Calculated properties

compound	space group	system	functional	remark	result	experiment
Nb₂C	#62	[010] axis strained uniaxially by -1.6%	DFT-PBEsol	-	volume 13.6 Å³/atom	-
ordered Hf₀.₅Ti₀.₅Br₄	#3	-	PBE+D3(BJ)	doubtful	electron effective mass 3.36 m_e	-
MgZnGe₂O₆	#146	[112̄0] axis strained uniaxially by -1.6%	DFT-PBEsol	-	lattice constant c 13.89 Å; density 5.589 g/cm³; mean distance to the nearest neighbour 1.901 Å; shortest distance from Ge to its first shell of neighbours 1.863 Å; longest distance from Ge to its first shell of neighbours 1.971 Å; mean transverse strain 0.485 %	-
w-BN	-	[0001] axis strained uniaxially by -1.5%	PBEsol+D3(BJ)	-	volume 5.7 Å³/atom	unstrained BN (F-43m): volume 5.91 Å³/atom (diffraction)
Ba3B2As4	P212121	-	DFT-PBEsol	-	volume 30.2 Å³/atom	-
Ag₁₁CuSn₄	#42	ε_biax = -3% in the (010) plane	DFT-PBE	-	density of states within about 0.4 eV of the Fermi level 0.265 states/eV per atom; mean in-plane stress, positive in tension -3.031 GPa	-
rock-salt PbSe	Fm-3m	-	DFT-r2SCAN	-	shear modulus (Hill average) 29.58 GPa; Young's modulus (Hill average) 74.53 GPa; elastic constant C11 128.4 GPa; elastic constant C12 13.41 GPa; elastic constant C44 18.30 GPa	shear modulus 25.3 GPa (300 K, from measured sound speeds, ultrasonic pulse-echo), Young's modulus 65.2 GPa (300 K, ultrasonic pulse-echo), C11 124 GPa (300 K), C12 19.3 GPa (300 K), C44 15.9 GPa (rock salt, 298 K)
ordered W₀.₅Mo₀.₅	#166	-	RPBE	-	volume 16.6 Å³/atom	-